HSE06 run on tetragonal Rb₄Ge₉ in I4mm, #107 finished: computed lowest direct bandgap = 1.77 eV
r2SCAN run on KNaTiMn2As2O2 in I4mm finished: computed lowest direct bandgap = 0.13 eV
HSE06 run on monoclinic Al₂Si₈C₉O in P2₁, #4 finished: computed lowest direct bandgap = 3.31 eV
r2SCAN run on tetragonal Ca₂MgCdZr₂Ti₂O₁₂ in P4₂, #77 finished: computed lowest direct bandgap = 3.16 eV
r2SCAN+rVV10 run on orthorhombic LaSBr in Pnma, #62 finished: computed lowest direct bandgap = 2.85 eV
HSE06 run on hexagonal Y₃CuGeS₇ in P6₃, #173 finished: computed lowest direct bandgap = 2.86 eV; vs experiment: band gap = 2.12 eV (hexagonal, approximate value)
HSE06 run on X2 phase Y₂SiO₅ finished: computed lowest direct bandgap = 6.51 eV; vs experiment: optical gap = 6.69 eV (8 K)
HSE06 run on hexagonal SrGa₁₂O₁₉ in P6₃/mmc, #194 finished: computed lowest direct bandgap = 3.99 eV, computed fundamental gap including spin–orbit effects = 3.99 eV
r2SCANh run on tetragonal CsK₃Ge₉ in I4mm, #107 finished: computed lowest direct bandgap = 1.92 eV, calculated density = 3.60 g/cm^3, E_compound − E_competing phases = 35 meV atom⁻¹
HSE06 run on monoclinic Ge₂Si₂O₇ in C2/c, #15 finished: computed lowest direct bandgap = 6.17 eV, computed fundamental gap including spin–orbit effects = 6.04 eV
HSE06 run on MgVO2 in R-3m finished: computed lowest direct bandgap = 3.53 eV
HSE06 run on PbGeO4 in Pbcn finished: computed lowest direct bandgap = 1.35 eV, computed fundamental gap including spin–orbit effects = 1.27 eV